Computed values

In2SrBa2AsP3 (space group Cm, monoclinic) | r2SCAN | mean atomic volume 28.9 A^3/atom
Sn2Ti3S5Se5 (space group P3m1, trigonal), at 8 GPa | r²SCAN+D3(BJ) | lattice constant a 3.493 Å | lattice constant c 27.24 Å | density ρ 5.401 g/cc | mean NN distance 2.491 Å | minimum distance from Sn to its nearest neighbors 2.506 Å | d_max from Sn to its first coordination shell 2.608 Å
Pd2Co3La (space group Cmmm, orthorhombic), under uniaxial strain of -3% in the [010] direction, other dimensions fixed | MACE-MPA-0 (machine-learned potential) | energy difference ΔE with respect to the unstrained lattice 8.379 meV per atom | σ (uniaxial, tension positive) -5.529 GPa
TaZr2N3 (space group Immm, orthorhombic) | HISS | calculated band-gap energy 0.00 eV
HfSnSi2O8 (space group I-4m2) | PET-OMat-S (machine-learned potential) | mean atomic volume 11.0 A^3/atom
NbMoCo6 (space group P4/mmm) | r2SCAN | electronic density of states near the Fermi level (within about 0.2 eV) 0.858 states/eV per atom | degree of spin polarisation around EF -53.04 % | maximum local spin moment 1.644 μ_B
Ag2HgGeSe4 (space group I-42m) | BLYP+D3(BJ) | heat of formation -0.11 eV/atom
ZrTiN2O (space group C2/m) | HSE06 | heat of formation -2.15 eV/atom
CdLiCsTe2 (space group I-4m2, tetragonal) | TM | heat of formation -0.92 eV/atom
ScNbMoGa (space group P4mm), +1% biaxial strain in the (110) plane | r2SCAN | lattice constant a 3.346 Å | lattice constant c 6.348 Å | density ρ 7.092 g/cc | mean NN distance 2.783 Å | minimum distance from Mo to its nearest neighbors 2.703 Å | strain component in the direction normal to (110) -0.874 %
SnCaC4N4S4 (space group C2, monoclinic) | r2SCAN | lowest optical-branch frequency at the BZ center (negative for an imaginary mode) 31.18 cm-1
SnInPd (space group Ima2, orthorhombic) | HSE06 (remark: without LO-TO splitting) | top zone-centre optical mode 195 cm-1
AlCsSe2 (space group Ama2, orthorhombic) | EV93 | electron effective mass m* 0.36 m₀
ordered LiSn0.5Ge0.5Br3 (space group R3, rhombohedral) | r2SCAN | heat of formation -1.21 eV/atom
KLuSe2 (space group P-3m1), -1% biaxial strain in the (10-10) plane | PET-MAD-S 1.6 (machine-learned potential) | energy difference ΔE with respect to the unstrained lattice 1.419 meV per atom | average in-plane normal stress (+ tensile, − compressive) -0.855 GPa
AuCd-type PtMo | PBEsol | aggregate shear-wave velocity VS 3.104 km/s | Debye temperature from elastic wave velocities 418.8 K
ZrHf2K3Te6 (space group Cm, monoclinic) | HSE06 | heat of formation -1.04 eV/atom
alpha-BiB3O6 (space group C2) | PBEsol | bulk modulus K 45 GPa; vs measured: bulk modulus 38 GPa (high-pressure powder XRD)
stannite-type HgCu2GeS4 | GAM | mean atomic volume 21.4 A^3/atom; vs measured: volume 19.84 Å³/atom (diffraction)
ordered Ba0.5Sr0.5ZnSi0.5Sn0.5 (space group P3m1, trigonal) | PET-MAD-S 1.6 (machine-learned potential) | bulk modulus K 46 GPa
WK3O3F3 (space group R3, rhombohedral) | LDA (remark: doubtful: it includes the strain energy of another functional's geometry) | heat of formation -2.80 eV/atom
Sr2OIBr (space group Ima2, orthorhombic), (100) in-plane biaxial strain of +0.75% | r²SCAN+SOC | energy difference ΔE with respect to the unstrained lattice 0.421 meV per atom | average in-plane normal stress (+ tensile, − compressive) 0.289 GPa
Cu3Rh2 (space group I4/mmm, tetragonal) | TASK | electronic density of states near the Fermi level (within about 0.2 eV) 0.835 states/eV per atom | degree of spin polarisation around EF -50.84 % | maximum local spin moment 0.769 μ_B
MgPd2Zn3 (space group P6/mmm) | PET-OMat-S (machine-learned potential) | bulk modulus K 93 GPa